Simulation summary

Ca2AlTaO6 in #14 | PBEsol | formation energy -3.2 eV/atom
brucite Mg(OH)2 | HSEsol | lattice constant a 3.122 Å | lattice constant c 4.599 Å; vs experimental value: a = 3.147, c = 4.769 Å (brucite, 299 K, X-ray diffraction)
TiS3 in #11 | r2SCAN+rVV10 (remark: without LO-TO splitting) | highest zone-center phonon frequency 569 cm-1; vs experimental value: highest zone-centre phonon 559 cm⁻¹ (298 K, Ag mode, Raman)
B1 YS | HSE06+D3 | volume 20 Å³/atom; vs experimental value: volume 20.65 Å³/atom (diffraction)